Simulation summary

Q: What does DFT-PBEsol give for Cs4ZnP2 [R-3m] (-0.8% biaxial strain parallel to (0001)) (remark: without LO-TO splitting)?
A: The highest phonon wavenumber at q = 0 (without LO–TO splitting) is 409 1/cm.

Task: estimate the hybrid DFT (HSE06) result for Au2HPS4 [P1] (in the Ag2HPS4 lattice).
Answer: computed min. direct gap 2.118 eV

Task: estimate the PET-OMat-S (machine-learned potential) result for FeRh3Ga2 [P4/mmm].
Answer: maximum zone-centre phonon frequency ω_max of the modelled cell 248.5 1/cm

Task: estimate the DFT (r2SCAN) result for Cd3Zn3O2Te4 [Cm].
Answer: crystal density 5.798 g/cm^3, average nearest-neighbor distance 2.325 Å, cell length a 23.38 Å, b 3.981 Å, length of lattice vector c 6.621 Å and cell angle beta (conventional cell) 90.33 °

Q: What does DFT-PBEsol give for CaAuAl [P4/nmm]?
A: The ρλ figure of merit for c-axis transport is 37.66 10⁻¹⁶ Ω m².

Q: What does DFT (LDA) give for hexagonal close-packed Pb (initially C2/m)?
A: The atomic volume is 29.0 Å³ per atom.
Experimentally, Pb (P63/mmc) has a volume of 29.31 Å³/atom (diffraction).

Q: What does r2SCAN+D3(BJ) give for Nb2PtS4Se2 [P3m1]?
A: The crystal density is 6.071 g/cm^3, the average nearest-neighbor distance is 2.476 Å, the cell length a is 3.477 Å, the length of lattice vector c is 17.43 Å and the average distance from the Nb site to its 6 nearest neighbors is 2.520 Å.

Q: What does DFT (r2SCAN) give for InGa2AlSb4 [C2/m]?
A: The atomic volume is 25.0 Å³ per atom.

Task: estimate the r2SCAN+rVV10 result for RuIr2Zn6Pd3 [Cmmm] (remark: doubtful: it includes the strain energy of another functional's geometry).
Answer: enthalpy of formation -0.36 eV per atom

Task: estimate the LDA+U result for KCuCdS2 [Cmme].
Answer: average electron effective mass 0.32 mₑ

Task: estimate the MACE-MPA-0 (machine-learned potential) result for MgPdCuGa [F-43m].
Answer: Hill shear modulus 25.97 GPa, Hill-averaged Young's modulus 71.61 GPa, c11 111.3 GPa, c12 92.22 GPa, c44 49.35 GPa and Poisson's ratio νH in the Hill approximation 0.379

Task: estimate the DFT (r2SCAN) result for Mn2As3P5 [P1].
Answer: maximum zone-centre phonon frequency ω_max of the modelled cell 462.8 1/cm and ΔE_mix vs. P-1 MnP4 and P-1 MnAs4 55.98 meV per atom

Q: What does CHGNet 0.3.0+D3(BJ) (machine-learned potential) give for SiF4 [I-43m]?
A: The atomic volume is 15.0 Å³ per atom.
Measurements on it find a volume of 15.83 Å³/atom (diffraction).

Q: What does DFT-PBEsol give for Cd3MgS3Te [R3m]?
A: The average electron effective mass is 0.14 mₑ.

Task: estimate the DFT (LDA) result for Ge2STeSe2 [Cm].
Answer: atomic volume 28.3 Å³ per atom

Task: estimate the DFT (LDA) result for Pt4S7Te [R3m].
Answer: min. optical phonon freq. at Γ (imag. as negative) 78.41 1/cm